Crystal & Symmetry & System & Functional & Remark & Result & measured \\
\hline
FeCo2Ni & #160 & (11-20) slab, 7.4 Å film & PBEsol & - & work function 4.40 eV & - \\
SnGe3Si & Cm & P substituting for Ge (site 1 of 6), 1 in 18 & vdW-DF3-opt2 & doubtful: it includes the strain energy of another functional's geometry & substitution energy 0.34 eV & - \\
HfTaSSe3 & #156 & - & r2SCAN & - & density of states within about 0.4 eV of the Fermi level 0.345 states/eV per atom & - \\
ordered Cd0.5Zn0.5O & #33 & (100) slab, 8.8 Å film & r2SCAN & - & ionization energy 5.63 eV & - \\
ordered W0.5Mo0.5Se2 & #160 & V_{Mo}[0] center, 24-atom cell & HSE06 & - & theoretical widest gap near the Fermi level 0.632 eV; theoretical gap between filled and empty levels 0.040 eV & W0.5Mo0.5Se2 (monolayer, P63/mmc): optical gap = 1.57 eV (monolayer, 300 K, photoluminescence) \\
Pt & P63/mmc & (0001) surface, 11.5 Å film & r2SCAN & - & work function 5.86 eV & Pt (Fm-3m): work function = 5.22 eV (photoelectric) \\
Sn5Ge2Si5 & P3m1 & neutral Si-on-Ge antisite (site 2 of 2), 36-atom cell, from the pure elements & PBEsol & - & formation energy 0.12 eV & - \\
TaSnS2Se2 & #164 & V_{Ta}[0] center, 24-atom cell & r2SCAN+D3(BJ) & - & mean outward shift of the defect site's first shell of neighbours -0.037 Å; largest shift of a host atom 0.101 Å & - \\
ordered PtSSe0.5Te0.5 & #8 & Cu_{i}[0] center, 36-atom cell & rVV10 & - & density of states within about 0.4 eV of the Fermi level 0.329 states/eV per atom & - \\
Rb3CoH6 & #225 & (110) slab, 8.9 Å film & HSE06 & - & surface energy 0.39 J/m² & - \\
La2Cu3Al & #194 & (10-10) slab, 14.4 Å film & vdW-DF2 & - & density of states within about 0.2 eV of the Fermi level 0.637 states/eV per atom & - \\
neptunium diarsenide & #129 & (100) slab, 5.9 Å film & PBEsol & - & magnetic moment 0.97 μB per atom & - \\
VCo3Ga2 & #123 & (110) slab, 5.7 Å film & AM05 & doubtful: it includes the strain energy of another functional's geometry & surface energy 2.30 J/m² & - \\
ordered Hf0.5Zr0.5S1.25Se0.75 & #156 & As_{S} center (site 5 of 5), 1 in 15 & rVV10 & doubtful & substitution energy 2.86 eV & - \\
TiNi2Al5 & #139 & - & PET-OMat-S (machine-learned potential) & without LO-TO splitting & highest zone-center phonon 359 cm⁻¹ & - \\
6R-tantalum(IV) sulfide & - & - & PBEsol & - & density of states within about 0.4 eV of the Fermi level 0.514 states/eV per atom & - \\